compound	symmetry	case	functional	remark	result	observed
BaBiS3	Pm-3m	-	PBEsol+SOC	-	N(E) within ~0.2 eV of EF 0.595 states/eV per atom	-
α-cristobalite germanium(IV) oxide	-	+2.4% equibiaxial strain in (100), other strain components zero	HSE	-	average distance from each atom to its closest neighbor 1.735 angstrom; shortest Ge–neighbor distance in the first coordination shell 1.734 angstrom; first-shell Ge bond distance (max.) 1.739 angstrom	-
HgZn2SeTe2	C222	-	BLYP	doubtful: it includes the strain energy of another functional's geometry	ΔEf -0.28 eV per atom	-
Cs2Hg2Br2I3Cl	Pm	+1.6% uniaxial strain along [001]	PBEsol+D3(BJ)	doubtful: the cell may not be fully relaxed	calculated direct band gap 2.212 eV	-
C₂₄H₁₆F₄I₂N₂	P1̄	[010] axis strained uniaxially by -1.2%	vdW-DF-cx	doubtful: the cells may differ in a second way, such as a distortion that only some of them made, so their differences needn't come from the stated change	calculated direct band gap 3.231 eV	-
Re3Fe3Ga2	Pmmm	-	r²SCAN	-	N(E) within ~0.2 eV of EF 0.613 states/eV per atom; spin polarization P close to the Fermi level -4.13 %; max. atomic spin moment ms 2.789 Bohr magnetons	-
WTi₃	Immm	-	GGA-PBEsol	-	N(E) within ~0.2 eV of EF 1.436 states/eV per atom; mean carrier speed at the Fermi energy 2.712 10⁵ m/s; VRH shear modulus G 50.43 GPa; Hill-averaged Young's modulus 135.4 GPa; polycrystalline Poisson's ratio ν (Hill average) 0.342; longitudinal wave speed cL in a polycrystal 4.999 km s⁻¹	-
AgInSe2	P42/m	-0.5% uniaxial strain along [100]	HSE	-	V/N 38.1 A^3/atom	unstrained AgInSe2 (I-42d): volume = 27.27 Å³/atom (diffraction)
ZnPd₆Ta	P4/mmm	P = 9 GPa	r²SCAN	doubtful	N(E) within ~0.2 eV of EF 0.352 states/eV per atom	-
α-sodium monouranate	-	shear strain of +4.5% between the [010] and [100] directions	DD-r2SCANH+SOC	-	calculated band gap 4.83 eV	-
UAl2	Fd-3m	-	GGA-PBEsol	without LO-TO splitting	highest-frequency Γ mode without LO–TO splitting 451 cm^-1	-
molybdenum(IV) selenide	C2/m	+0.75% biaxial strain parallel to (100)	r2SCAN+rVV10	-	V/N 21.2 A^3/atom	-
InRu₂Pa	Fm3̄m	-	PET-MAD-S 1.6 (machine-learned potential)	-	lowest zone-center optical phonon frequency (negative if imaginary) 109.3 cm^-1	-
In₂Au	Fm3̄m	+3% biaxial strain parallel to (110)	LDA	-	N(E) within ~0.2 eV of EF 0.344 states/eV per atom; mean carrier speed at the Fermi energy 11.24 10⁵ m/s; ΔE vs. the undeformed cell 12.15 meV atom⁻¹; mean in-plane stress σ∥ (positive = tensile) 2.851 GPa	-
Hg₂Cu₂Mg₃P₄	P3̄m1	-	r²SCAN	-	N(E) within ~0.4 eV of EF 0.172 states/eV per atom	-
Ga₄InNAs₄	R3m	-	r²SCAN	-	ΔEf -0.34 eV per atom	-